Crystal  Space group  Case  Theory  Remark  Result  measured
Li$_2$Se  P6$_3$mc  -  r2SCAN+D4  -  volume 17.2 Å³ per atom  Li2Se (Fm-3m): volume 18.05 Å³/atom (diffraction)
CaCuO(PO4)  C2/c  -  r²SCAN  the magnetic order is undecided  largest atomic moment 0.33 μB; magnetisation 0.10 T; size of the spin polarisation at Fermi level 2 %; lead of parallel spins over the best other order 0.0 meV per magnetic atom  -
IrNiCo$_6$  Fm$\bar{3}$m  -  r²SCAN  -  volume 11.4 Å³ per atom  -
SrBr$_2$·2H$_2$O  C2/m  -  HSE  -  theoretical least direct gap 5.75 eV  -
NiVO(OH)$_4$·H$_2$O  P1  -  r2SCAN+U+rVV10  -  volume 7.2 Å³ per atom  -
PbKI$_3$F$_2$  I4mm  -  r²SCAN  -  density 4.80 g/cm³; energy above competing phases 17 meV/atom; cohesive energy 2.89 eV/atom  -
UOSe  P4/nmm  -  r2SCAN+rVV10  -  largest atomic moment 1.72 μB; magnetisation 0.44 T; size of the spin polarisation at Fermi level 100 %; lead of parallel spins over the best other order 7 meV per magnetic atom  ordered moment 2.21 μB (for U, 4.2 K)
BiAgF$_9$  P1  -  r²SCAN  -  volume 14.4 Å³ per atom  -
ZnCu$_2$Mn  P4/mmm  -  r²SCAN  -  volume 12.8 Å³ per atom  -
PdRb$_2$Se$_2$  Immm  -  HSE  -  theoretical least direct gap 2.45 eV  -
Pt$_2$LiSe$_3$  P$\bar{3}$m1  -  vdW-DF-cx  -  theoretical band gap 0.46 eV  -
Ca3MnO4  C2/m  -  r2SCAN+U  -  density 3.80 g/cm³; energy above competing phases 22 meV/atom  -
AgCSO3F3  R3  -  r²SCAN  -  volume 16.4 Å³ per atom  AgCSO3F3 (R-3): volume 14.78 Å³/atom (100 K, diffraction)
La$_3$SbSe$_2$  I4/mmm  element: F  r2SCAN+rVV10  -  mean binding energy of F in the voids 5.18 eV per atom; swelling on filling with F 6.3 %; F atoms taken up per formula unit 2; energy above rivals once filled with F 117 meV per atom; mean binding energy of the F that fills it 5.18 eV  -
Al3V(OH)12  R-3  -  r2SCAN+rVV10  the magnetic order is undecided  net moment 0.07 μB per atom  -
AgTaCl7  P21/m  -  r2SCAN+rVV10  -  energy of formation -1.26 eV per atom  -